Q: What does DFT (PBEsol) give for D019 Fe3Ge (uniaxial strain ε = +2.4% along [0001])?
A: The lattice constant a is 5.049 Å, the lattice constant c is 4.261 Å, the density is 8.479 g/cm³, the mean distance to the nearest neighbour is 2.480 Å, the shortest distance from Ge to its first shell of neighbours is 2.525 Å and the longest distance from Ge to its first shell of neighbours is 2.601 Å.
When unstrained Fe3Ge (hexagonal D0_19 (ε), P63/mmc) is measured, a = 5.19, c = 4.22 Å.

Q: What does DFT (PBEsol) give for Cu3PtCo3 (space group No. 160)?
A: The lattice constant a is 2.558 Å, the lattice constant c is 43.52 Å, the density is 11.37 g/cm³ and the mean distance to the nearest neighbour is 2.507 Å.

Task: estimate the DFT (PBEsol) result for Ni2PtMn (space group No. 123).
Answer: lattice constant a 3.646 Å, lattice constant c 3.640 Å, density 12.61 g/cm³ and mean distance to the nearest neighbour 2.576 Å

Q: What does r2SCAN+rVV10 give for MnGeO2 (space group Cmc21)?
A: The lattice constant a is 3.037 Å, the lattice constant b is 14.83 Å, the lattice constant c is 4.708 Å, the density is 4.998 g/cm³, the mean distance to the nearest neighbour is 1.929 Å and the shortest distance from Ge to its first shell of neighbours is 1.900 Å.

Q: What does DFT (PBEsol) give for Pd4MnSc5 (space group No. 123) (spin-polarized, FM)?
A: The lattice constant a is 3.213 Å, the lattice constant c is 16.46 Å, the density is 6.895 g/cm³ and the mean distance to the nearest neighbour is 2.785 Å.

Q: What does DFT (r2SCAN) give for dinickel boride (space group No. 140) (uniaxial strain ε = +1% along [001])?
A: The lattice constant a is 4.916 Å, the lattice constant c is 4.256 Å, the density is 8.280 g/cm³, the mean distance to the nearest neighbour is 2.113 Å, the shortest distance from Ni to its first shell of neighbours is 2.113 Å and the longest distance from Ni to its first shell of neighbours is 2.704 Å.
Experimentally, unstrained Ni2B (CuAl2 type, I4/mcm) has a = 4.99, c = 4.244 Å and a density of 7.9 g/cm³.

Task: estimate the DFT (r2SCAN) result for Rh4La3Ge4 (space group No. 71).
Answer: lattice constant a 4.192 Å, lattice constant b 4.245 Å, lattice constant c 25.35 Å, density 8.237 g/cm³ and mean distance to the nearest neighbour 2.672 Å
When it is measured, a = 4.175, b = 4.241, c = 25.234 Å (X-ray diffraction, on the paper's own axes) and the density is 8.32 g/cm³ (U3Ni4Si4 type).

Task: estimate the DFT (r2SCAN) result for layered perovskite strontium pyroniobate (space group No. 36) (uniaxial strain ε = -0.8% along [001]).
Answer: lattice constant a 3.975 Å, lattice constant b 26.95 Å, lattice constant c 5.690 Å, density 5.154 g/cm³, mean distance to the nearest neighbour 2.014 Å and shortest distance from O to its first shell of neighbours 1.822 Å
As measured, Sr2Nb2O7 (Cmc21) has a = 3.933, b = 26.726, c = 5.683 Å (on the paper's own axes). As measured, unstrained Sr2Nb2O7 (Cmc21) has a density of 5.1 g/cm³ (X-ray density).

Q: What does DFT (r2SCAN) give for Pb2TiSnO6 (space group Fm-3m)?
A: The lattice constant a is 8.021 Å, the density is 8.713 g/cm³ and the mean distance to the nearest neighbour is 2.145 Å.

Task: estimate the DFT (r2SCAN) result for Rh2Mn2Ba2As3P (space group No. 5) (P = 3 GPa).
Answer: lattice constant a 5.666 Å, lattice constant b 12.29 Å, lattice constant c 5.670 Å, density 7.119 g/cm³, mean distance to the nearest neighbour 2.509 Å and shortest distance from Rh to its first shell of neighbours 2.254 Å

Task: estimate the rev-vdW-DF2 result for Sb2SSeTe (space group C2/m).
Answer: lattice constant a 19.54 Å, lattice constant b 4.091 Å, lattice constant c 7.082 Å, density 5.688 g/cm³, mean distance to the nearest neighbour 2.858 Å and β of the conventional cell 95.96 °

Task: estimate the r2SCAN+D3(BJ) result for C14H14Cl2N2OZn (space group P-1) (at 3 GPa).
Answer: lattice constant a 6.901 Å, lattice constant b 8.720 Å, lattice constant c 10.37 Å, density 1.965 g/cm³, mean distance to the nearest neighbour 1.229 Å and shortest distance from O to its first shell of neighbours 1.324 Å
In the lab, C14H14Cl2N2OZn (P-1) shows a = 7.981, b = 16.462, c = 19.508 Å (single crystal, 293 K, single-crystal X-ray diffraction, on the paper's own axes).

Task: estimate the DFT (r2SCAN) result for ZrV2N (space group Cmmm) (at 10 GPa).
Answer: lattice constant a 4.512 Å, lattice constant b 7.922 Å, lattice constant c 2.852 Å, density 6.747 g/cm³, mean distance to the nearest neighbour 2.049 Å and shortest distance from Zr to its first shell of neighbours 2.256 Å

Q: What does DFT (r2SCAN) give for a 2D sheet of Ga2InTeSe2 (+1% in-plane uniaxial strain perpendicular to the shortest lattice vector)?
A: The lattice constant a is 3.944 Å, the lattice constant b is 20.77 Å, the mean distance to the nearest neighbour is 2.542 Å, the height between the outermost atoms is 5.304 Å, the shortest distance from Te to its first shell of neighbours is 2.636 Å and the longest distance from Te to its first shell of neighbours is 2.804 Å.

Q: What does DFT (PBEsol) give for ordered Ba0.5Sr0.5O2 (space group No. 12) (P = 12 GPa)?
A: The lattice constant a is 6.418 Å, the lattice constant b is 5.003 Å, the lattice constant c is 5.003 Å, the density is 5.974 g/cm³, the mean distance to the nearest neighbour is 1.804 Å and the shortest distance from Ba to its first shell of neighbours is 2.477 Å.

Q: What does DFT (r2SCAN) give for BiBa3As4 (space group No. 71)?
A: The lattice constant a is 4.873 Å, the lattice constant b is 6.487 Å, the lattice constant c is 17.16 Å, the density is 5.639 g/cm³, the mean distance to the nearest neighbour is 2.868 Å and the shortest distance from As to its first shell of neighbours is 2.448 Å.

Q: What does DFT (PBEsol) give for Ni2CoMn (space group No. 47) (-0.75% equibiaxial strain in (001))?
A: The lattice constant a is 2.444 Å, the lattice constant b is 3.477 Å, the lattice constant c is 4.964 Å, the density is 9.105 g/cm³, the mean distance to the nearest neighbour is 2.436 Å and the shortest distance from Ni to its first shell of neighbours is 2.428 Å.

Task: estimate the DFT (r2SCAN) result for WNb11 (space group No. 71) (uniaxial strain ε = +1.5% along [010]).
Answer: lattice constant a 4.584 Å, lattice constant b 9.442 Å, lattice constant c 9.891 Å, density 9.354 g/cm³, mean distance to the nearest neighbour 2.812 Å and shortest distance from W to its first shell of neighbours 2.802 Å

Task: estimate the hybrid DFT (HSE06) result for Zn4HgS2Se3 (space group No. 160) (-2.4% equibiaxial strain in (10-10)).
Answer: lattice constant a 4.062 Å, lattice constant c 48.17 Å, density 5.657 g/cm³, mean distance to the nearest neighbour 2.393 Å, shortest distance from Zn to its first shell of neighbours 2.315 Å and longest distance from Zn to its first shell of neighbours 2.461 Å

Q: What does DFT (PBEsol) give for Pt3Co (space group No. 65)?
A: The lattice constant a is 5.405 Å, the lattice constant b is 7.662 Å, the lattice constant c is 2.725 Å, the density is 18.96 g/cm³ and the mean distance to the nearest neighbour is 2.702 Å.

Q: What does DFT (r2SCAN) give for Pb2Ta (space group No. 70) (uniaxial strain ε = +3% along [010])?
A: The lattice constant a is 5.786 Å, the lattice constant b is 10.29 Å, the lattice constant c is 19.72 Å, the density is 13.47 g/cm³, the mean distance to the nearest neighbour is 2.973 Å and the shortest distance from Pb to its first shell of neighbours is 2.948 Å.

Q: What does DFT (r2SCAN) give for Cu2Ni5Ti (space group No. 139) (-1.6% equibiaxial strain in (001))?
A: The lattice constant a is 3.539 Å, the lattice constant c is 14.11 Å, the density is 8.805 g/cm³, the mean distance to the nearest neighbour is 2.488 Å, the shortest distance from Ti to its first shell of neighbours is 2.502 Å and the longest distance from Ti to its first shell of neighbours is 2.506 Å.

Q: What does r2SCAN+rVV10 give for germanium monosulfide (space group No. 129)?
A: The lattice constant a is 3.835 Å, the lattice constant c is 5.608 Å, the density is 4.216 g/cm³ and the mean distance to the nearest neighbour is 2.404 Å.
In the lab, GeS (amorphous) shows a density of 3.31 g/cm³ (red-brown form, specific gravity).

Task: estimate the DFT (r2SCAN) result for CoHfGe (space group No. 62) (uniaxial strain ε = +0.5% along [010]).
Answer: lattice constant a 6.439 Å, lattice constant b 3.907 Å, lattice constant c 7.110 Å, density 11.51 g/cm³, mean distance to the nearest neighbour 2.491 Å and shortest distance from Hf to its first shell of neighbours 2.718 Å

Task: estimate the DFT (r2SCAN) result for NbZrC (space group No. 164) (P = 5 GPa).
Answer: lattice constant a 3.189 Å, lattice constant c 20.68 Å, density 7.153 g/cm³, mean distance to the nearest neighbour 2.228 Å, shortest distance from C to its first shell of neighbours 2.187 Å and longest distance from C to its first shell of neighbours 2.293 Å

Q: What does HSE06+D3 give for ordered W0.25Mo0.75Se2 (space group No. 187) (-2% equibiaxial strain in (0001))?
A: The lattice constant a is 3.198 Å, the lattice constant c is 26.41 Å, the density is 7.831 g/cm³, the mean distance to the nearest neighbour is 2.496 Å, the shortest distance from Mo to its first shell of neighbours is 2.493 Å and the longest distance from Mo to its first shell of neighbours is 2.494 Å.

Q: What does DFT (r2SCAN) give for GaTi2C MAX phase (space group No. 194) (uniaxial strain ε = +2.4% along [0001])?
A: The lattice constant a is 3.059 Å, the lattice constant c is 13.68 Å, the density is 5.314 g/cm³, the mean distance to the nearest neighbour is 2.302 Å, the shortest distance from Ga to its first shell of neighbours is 2.872 Å and the longest distance from Ga to its first shell of neighbours is 3.059 Å.
Measurements on unstrained GaTi2C (MAX phase, P63/mmc) find a = 3.07, c = 13.52 Å.

Q: What does DFT (r2SCAN) give for Ni3Ir8 (space group No. 12) (P = 7.5 GPa)?
A: The lattice constant a is 8.391 Å, the lattice constant b is 3.711 Å, the lattice constant c is 9.554 Å, the density is 19.77 g/cm³, the mean distance to the nearest neighbour is 2.622 Å and the shortest distance from Ir to its first shell of neighbours is 2.611 Å.

Q: What does DFT (PBEsol) give for Cd2GaFe3 (space group No. 123)?
A: The lattice constant a is 2.717 Å, the lattice constant c is 11.58 Å, the density is 8.975 g/cm³ and the mean distance to the nearest neighbour is 2.635 Å.

Q: What does DFT (r2SCAN) give for Ti4CoNi3 (space group Cm) (Cm order with 25% unlike pairs)?
A: The lattice constant a is 5.708 Å, the lattice constant b is 8.067 Å, the lattice constant c is 5.012 Å, the density is 6.636 g/cm³ and the mean distance to the nearest neighbour is 2.496 Å.

Task: estimate the DFT (r2SCAN) result for Al3PO7 (space group No. 160).
Answer: lattice constant a 7.693 Å, lattice constant c 6.501 Å, density 3.347 g/cm³ and mean distance to the nearest neighbour 1.672 Å

Q: What does DFT (r2SCAN) give for NbTaAsP (space group No. 8)?
A: The lattice constant a is 12.05 Å, the lattice constant b is 3.391 Å, the lattice constant c is 6.788 Å, the density is 9.469 g/cm³, the mean distance to the nearest neighbour is 2.552 Å and the β of the conventional cell is 106.2 °.